Computed values

Within HSE06, LiTlNbF6 (P-31c) is found to have a sizes of the largest moments within atomic spheres (Nb) of 0.50 μB. Within HSE06, orthorhombic ZrAlBa2S5 (Cmc21) is found to have a sizes of the largest moments within atomic spheres (Zr) of 0.17 μB. orthorhombic NpSc2FeO8 (Cmmm) was studied in HSE06, where its sizes of the largest moments within atomic spheres (Fe) equals 4.00 μB and its sizes of the largest moments within atomic spheres (O) equals 0.11 μB. MgCo6As2P2 (Amm2) was studied in HSE06, where its sizes of the largest moments within atomic spheres (Co) equals 1.48 μB and its sizes of the largest moments within atomic spheres (P) equals 0.10 μB. trigonal Rh2BaO6 (P-31m) was studied in HSE06, where its sizes of the largest moments within atomic spheres (Rh) equals 0.83 μB. Zn3Mn2Ta4O16 (P1) was studied in HSE06, where its sizes of the largest moments within atomic spheres (Mn) equals 3.34 μB. In the lab, KYbSe2 (R-3m) shows an ordered moment of 0.58 μB (single crystal, for Yb, nuclear Schottky anomaly in zero-field heat capacity). Within HSE06, rhombohedral potassium ytterbium selenide (R-3m) is found to have a sizes of the largest moments within atomic spheres (Yb) of 0.96 μB. Cs3AgF5 (P4/mbm) was studied in HSE06, where its sizes of the largest moments within atomic spheres (Ag) equals 0.57 μB and its sizes of the largest moments within atomic spheres (F) equals 0.11 μB.